Simulation summary

| Crystal | Symmetry | Case | Functional | Remark | Mean atomic volume [A^3/atom] | experimental value |
|---|---|---|---|---|---|---|
| GaAl₂Sb₃ | I4̄m2 | - | DFT (r2SCAN) | - | 29.3 | - |
| A15 Mo3Sn | Pm-3n | - | DFT (r2SCAN) | - | 16.6 | - |
| TlInN₂ | P3m1 | biaxially strained by +2% in the (101̄0) plane | DFT-PBEsol | - | 16.6 | - |
| GeZnO₂ | P4mm | - | rev-vdW-DF2 | - | 15.1 | - |
| HfW2MoO8 | P2/m | - | DFT (r2SCAN) | - | 11.5 | - |
| hexagonal close-packed Ru | - | biaxially strained by +0.75% in the (101̄0) plane | PET-OMAD-S (machine-learned potential) | - | 13.4 | unstrained Ru (P63/mmc): volume 13.55 Å³/atom (diffraction) |
| ordered InP₀.₂₅As₀.₇₅ | Pmm2 | biaxially strained by +2.4% in the (001) plane | PET-MAD-S 1.6 (machine-learned potential) | - | 28.2 | - |
| ordered Ta₀.₅Nb₀.₅Sb | Imm2 | biaxially strained by -0.8% in the (100) plane | PET-OMAD-S (machine-learned potential) | - | 20.6 | - |
| GaB₃N₂P₂ | Cm | biaxially strained by +1% in the (001) plane | PBE+D3(BJ) | - | 11.1 | - |
| ordered PbHf₀.₅Ti₀.₅O₃ | P4mm | biaxially strained by -1.5% in the (100) plane | MACE-MPA-0 (machine-learned potential) | - | 13.7 | - |
| tetragonal LiInO₂ | - | - | PET-OMat-S (machine-learned potential) | - | 11.4 | - |
| ordered GaP₀.₂₅As₀.₇₅ | R3m | - | GFN1-xTB (tight binding) | - | 23.6 | - |
| LuTe | P6₃/mmc | - | PET-MAD-S 1.6 (machine-learned potential) | doubtful: it relaxed to a cell whose proportions differ from the given one's by over 8% | 27.7 | LuTe (Fm-3m): volume 26.48 Å³/atom (diffraction) |
| Sn2S3Te | Ima2 | - | DFT-PBE | - | 26.9 | - |
| Mn₂PdAu | Fm3̄m | - | PET-OMat-S (machine-learned potential) | not the ground state | 16.0 | - |
| ScIn₂GaO₆ | R3 | under uniaxial strain of -1.6% in the [112̄0] direction | DFT (LDA) | - | 11.3 | - |
| SnGe | I-4m2 | +0.5% biaxial strain in the (110) plane | PET-OMAD-S (machine-learned potential) | - | 22.7 | - |
| LaAsP2 | C2/m | +1.5% biaxial strain in the (010) plane | DFT (r2SCAN) | - | 21.9 | - |
| PbHfS₃ | Pnma | - | DFT-PBE | - | 25.0 | volume 23.40 Å³/atom (diffraction) |
| TiRuIr₂Si₈ | Cmmm | pressurized to 12 GPa | CHGNet 0.3.0 (machine-learned potential) | - | 14.2 | - |
| LiMg₆MnO₈ | P4/mmm | biaxially strained by -1% in the (100) plane | DFT-PBEsol | - | 9.1 | - |
| AlNO₄ | P3₁21 | - | SevenNet-0 (machine-learned potential) | - | 10.5 | - |
| LaNbO₄ | P4̄m2 | - | DFT-PBE | - | 12.9 | LaNbO4 (C2/c): volume 13.95 Å³/atom (diffraction) |
| La2CoHfO6 | P4/mmm | - | MACE-MPA-0 (machine-learned potential) | - | 13.2 | - |